Pb3SSeTe (Imm2) by PBE0@PBE -> calculated band gap 1.65 eV
SiGe (Imm2), -1.5% biaxial strain in the (001) plane, other dimensions held by DFT-PBEsol -> energy relative to the unstrained cell 5.941 meV/atom, mean in-plane stress, positive in tension -2.895 GPa
La2TaSbO8 (Cm), (010)-plane biaxial strain: +1% by PET-OMAD-S+D3(BJ) (machine-learned potential) -> volume 14.0 Å³ per atom
LiNbO3 (C2/m), +1.6% uniaxial strain along [100] by DFT-PBE -> calculated band gap 3.66 eV [experiment: unstrained LiNbO3 (R3c): optical gap 3.9 eV (single crystal)]
ZrWMo2N4 (P-3m1), +1.2% biaxial strain in the (0001) plane by PET-OMat-S (machine-learned potential) -> energy relative to the unstrained cell 5.057 meV/atom, mean in-plane stress, positive in tension 6.093 GPa
YB3O6 (Ibam), -1.2% biaxial strain in the (100) plane by PET-OMat-S (machine-learned potential) -> energy relative to the unstrained cell 3.568 meV/atom, mean in-plane stress, positive in tension -4.812 GPa
CdHgZn2Se4 (P3m1), (0001)-plane biaxial strain: +3% by Stillinger-Weber (force field) -> volume 26.1 Å³ per atom
HgBe3S2Se2 (Pmm2), (010)-plane biaxial strain: -1% by DFT-PBEsol -> energy relative to the unstrained cell 1.978 meV/atom, mean in-plane stress, positive in tension -1.619 GPa
Ag4PdNiSn2 (Pm), (001)-plane biaxial strain: +3% by DFT-PBEsol -> density of states within about 0.2 eV of the Fermi level 0.460 states/eV per atom, energy relative to the unstrained cell 11.33 meV/atom, mean in-plane stress, positive in tension 3.714 GPa
MoAs (I4_1md), in the TaAs lattice by rev-vdW-DF2 (remark: without LO-TO splitting) -> top optical phonon 246 cm⁻¹
ScZr2V (Pmm2) by PET-OMat-S (machine-learned potential) -> energy of formation 0.22 eV per atom
GeSi2N4 (Imma), -0.8% biaxial strain in the (001) plane by DFT-PBE -> volume 8.9 Å³ per atom
ZrSnSe4 (P-3m1) by PBE+D3(BJ) -> volume 24.9 Å³ per atom
CoNiTi2O6 (R3), +1.2% [0001] uniaxial strain by DFT-PBEsol (remark: not the ground state) -> volume 9.9 Å³ per atom
ordered Cd0.5Zn0.5O (R3m) by PET-MAD-S 1.6 (machine-learned potential) -> volume 13.9 Å³ per atom
C14 Laves phase TiFe2, (11-20)-plane biaxial strain: +1% by MACE-MPA-0 (machine-learned potential) -> volume 13.1 Å³ per atom [experiment: unstrained TiFe2 (P63/mmc): volume 12.89 Å³/atom (diffraction)]
Nb2TiVO8 (Cmm2) by HSEsol -> largest spin moment on one atom 1.515 μB
VSnS4 (C2/m) by rVV10 -> energy of formation -0.64 eV per atom
Pd2RuPtGe4 (Pm) by DFT-PBEsol -> energy of formation -0.47 eV per atom
Cs2LiIrC6N6 (Fm-3m), (001)-plane biaxial strain: +3.6% by mBJ (remark: doubtful) -> mean electron mass 2.25 electron masses
siderite (FeCO3), -3% [1-100] uniaxial strain by DFT-r2SCAN -> lattice constant a 4.615 Å, lattice constant c 15.15 Å, density 4.045 g/cm³, mean distance to the nearest neighbour 1.452 Å, shortest distance from O to its first shell of neighbours 1.289 Å, longest distance from O to its first shell of neighbours 1.291 Å [experiment: unstrained FeCO3 (calcite type (siderite), R-3c): density 3.9436 g/cm³ (299 K, X-ray diffraction); unstrained FeCO3 (siderite, calcite type, R-3c): a = 4.689, c = 15.373 Å]
InB5N6 (Amm2) by HSE06@PBE -> calculated smallest direct gap 2.041 eV
1T-HfSe2, (0001)-plane biaxial strain: -1.6% by PET-OMAD-S+D3(BJ) (machine-learned potential) (remark: without LO-TO splitting) -> top optical phonon 231 cm⁻¹
AgCu6In5 (P3m1) by DFT-r2SCAN -> volume 17.7 Å³ per atom
Ag6STeI2 (C2), -1.5% [001] uniaxial strain by DFT-PBE -> mean electron mass 0.09 electron masses
ordered Sc0.5In0.5N (P3m1) by WC -> mean electron mass 0.19 electron masses
InP (Immm) by DFT-PBE -> density of states within about 0.4 eV of the Fermi level 0.488 states/eV per atom
Hf2TiSiO8 (Cmm2), -1% biaxial strain in the (100) plane by DFT-PBE -> lattice constant a 6.577 Å, lattice constant b 6.549 Å, lattice constant c 6.046 Å, density 7.152 g/cm³, mean distance to the nearest neighbour 1.896 Å, shortest distance from Si to its first shell of neighbours 1.805 Å
Hf (Im-3m) by PBE+SOC (remark: doubtful: it includes the strain energy of another functional's geometry) -> energy relative to the hcp structure 181.7 meV/atom
cubic In2Ge2O7, (001)-plane biaxial strain: +3.6% by GLLB-SC (remark: doubtful) -> hole mass (harmonic mean over directions) 1.205 m_e
ordered NaCl0.8Br0.2 (R-3m) by PBE0 -> calculated smallest direct gap 6.261 eV
MgHf2O5 (Cmcm), external pressure of 5 GPa by HSE06@PBE -> calculated band gap 6.65 eV